{"formula": "1T-NbTe2", "sg": "P-3m1", "xc": "DFT-HSE06", "calculated electronic band gap [eV]": 0.0, "experimental value": "NbTe2 (C2/m): band gap 0 eV (a metal, no gap)"}
{"formula": "Al1 Au1 Ca1 Si2", "sg": "I-4m2, #119", "xc": "DFT-r2SCAN", "calculated electronic band gap [eV]": 0.0}
{"formula": "ordered Sc0.5In0.5N", "sg": "R-3m, #166", "case": "+2.4% biaxial (0001) strain at constant perpendicular cell length", "xc": "mTASK", "calculated electronic band gap [eV]": 2.8}
{"formula": "Be1 Cd3 Se2 Te2", "sg": "Pmm2, #25", "xc": "BLYP", "calculated electronic band gap [eV]": 0.7}
{"formula": "Pt3 Se4 Te2", "sg": "Cm, #8", "xc": "HSE06+D3(BJ)", "calculated electronic band gap [eV]": 0.0}
{"formula": "C1 N2 Nb2 Ti1", "sg": "Amm2, #38", "xc": "AM05", "calculated electronic band gap [eV]": 0.0}
{"formula": "Cd2 Pb1 S2 Te1", "sg": "P3m1, #156", "xc": "TPSSh", "calculated electronic band gap [eV]": 1.2}
{"formula": "ordered Ga0.5Al0.5N", "sg": "P4/nmm, #129", "case": "at 4 GPa", "xc": "DFT-HSE06", "calculated electronic band gap [eV]": 3.5}
{"formula": "Ge1 K2 Se1 Te1", "sg": "P21/m, #11", "xc": "DD-RSH-CAM", "calculated electronic band gap [eV]": 1.8}
{"formula": "S5 Te1 Zn6", "sg": "Cm, #8", "case": "+2% [010] uniaxial strain", "xc": "DFT (LDA)", "calculated electronic band gap [eV]": 0.7}
{"formula": "CH2N4", "sg": "P1, #1", "case": "at 2 GPa", "xc": "r2SCAN+D3(BJ)", "calculated electronic band gap [eV]": 5.2}
{"formula": "Au1 Ga5", "sg": "P-62m, #189", "xc": "HISS+SOC", "remark": "doubtful: it relaxed to a cell whose proportions differ from the given one's by over 8%", "calculated electronic band gap [eV]": 0.0}
{"formula": "Bi3SbO4F4", "sg": "Cm", "xc": "HSE06+D3(BJ)", "calculated electronic band gap [eV]": 4.4}
{"formula": "SrN6", "sg": "Fddd", "case": "at 2.5 GPa", "xc": "DFT-HSE06", "calculated electronic band gap [eV]": 5.0}
{"formula": "Cd3 Li1 Na1 O4", "sg": "Cm, #8", "xc": "DFT-HSE06", "calculated electronic band gap [eV]": 1.8}
{"formula": "Hf1 In1 Ru2", "sg": "Immm, #71", "xc": "DFT-r2SCAN", "calculated electronic band gap [eV]": 0.0}
{"formula": "Al2 B6 Mg1", "sg": "P6/mmm, #191", "xc": "DFT-PBEsol", "calculated electronic band gap [eV]": 0.0}
{"formula": "Al4 As3 In3 P4", "sg": "R3m, #160", "xc": "r2SCAN+rVV10", "calculated electronic band gap [eV]": 1.0}
{"formula": "Au2 Ca1 Sc1 Ta1", "sg": "I-4m2, #119", "xc": "DFT-HSE06", "calculated electronic band gap [eV]": 0.0}
{"formula": "Ir1 Pt1 Ti1", "sg": "P63/mmc, #194", "xc": "r2SCAN+rVV10", "calculated electronic band gap [eV]": 0.0}
{"formula": "Au5 V1", "sg": "P2/m, #10", "xc": "DFT-HSE06", "calculated electronic band gap [eV]": 0.0}
{"formula": "ordered BaS0.5Se0.5", "sg": "P4/mmm, #123", "xc": "DFT-r2SCAN", "calculated electronic band gap [eV]": 2.5}
{"formula": "Pt1 Te2", "sg": "I4/mmm, #139", "xc": "DFT (LDA)", "calculated electronic band gap [eV]": 0.0, "experimental value": "Pt1 Te2 (1T monolayer, P-3m1): band gap 0.51 eV (monolayer, film, scanning tunneling spectroscopy)"}
{"formula": "Ca1 Ir2 P1 Si1", "sg": "I4mm, #107", "xc": "DFT (LDA)", "calculated electronic band gap [eV]": 0.0}